With revPBE, we obtain for an atomically thin sheet of GeHfSiTe8Zr (-1% uniaxial strain along the shortest lattice vector) a calculated Eg^dir of 0.687 eV.

Calculations on NaLiTaNbO6 (R3) (-2.4% biaxial strain in the (0001) plane, other dimensions held) with HSE06@PBE yield a calculated Eg^dir of 5.280 eV.

With DFT-HSE06, we obtain for cubic Mg2Sn a calculated Eg^dir of 2.097 eV. When it is measured, the smallest direct gap is 1.2 eV.

Calculations on As3GaIn2 (I-4m2) (under biaxial strain of -2.4% in the (001) plane, other dimensions fixed) with DFT-HSE06 yield a calculated Eg^dir of 0.615 eV.

Calculations on Mo3SnS5Se3 (P3m1) (-3% uniaxial strain along [11-20]) with GFN1-xTB (tight binding) (remark: doubtful: it relaxed to a cell whose proportions differ from the given one's by over 8%) yield a calculated Eg^dir of 0.473 eV.

Calculations on LaO8ScTa2 (Cm) with DFT-HSE06 yield a calculated Eg^dir of 5.309 eV.

With HSEsol, we obtain for PdS4Ti (P2/m) (remark: doubtful: the step to a band edge, which was taken from another method's bands, may not hold here) a calculated Eg^dir of 0.772 eV.

With GW (G0W0@PBEsol), we obtain for O6Pb2TiZr (P4mm) a calculated Eg^dir of 3.297 eV.

With HSE06@PBE, we obtain for Cd2S8SeTeZn8 (Pm) a calculated Eg^dir of 1.555 eV.

Calculations on a sheet of MoS2 (+2% biaxial strain in its plane) with DFT-HSE06 yield a calculated Eg^dir of 2.035 eV.

With HSE06@PBE, we obtain for fluorite-type F2Mg a calculated Eg^dir of 9.266 eV. In experiments on F2Mg (P42/mnm), the band gap is 12.0 eV.

Calculations on Cd2O4SnZn (Pmm2) (ε_[001] = -1%, uniaxial) with DFT (LDA) yield a calculated Eg^dir of 1.581 eV.

With DFT-PBEsol, we obtain for Cu2GaAlS4 (I-4) a calculated Eg^dir of 1.261 eV.

Calculations on AsIn2Sb (P-4m2) (in the Ga2SbAs lattice) with r2SCAN0 yield a calculated Eg^dir of 1.671 eV. As measured, InAs0.50Sb0.50 (alloy, zinc blende, F-43m) has a band gap of 0.11 eV (film, 5 K, magneto-infrared transmission).

With DFT-PBEsol, we obtain for zinc-blende BP (F-43m) a calculated Eg^dir of 3.379 eV. Experiment gives BP (F-43m) a smallest direct gap of 4.25 eV (film, photo- and electroreflectance).

Calculations on As2O6Sr (P-31m) (in the CaAs2O6 lattice) with DFT-PBE yield a calculated Eg^dir of 3.901 eV.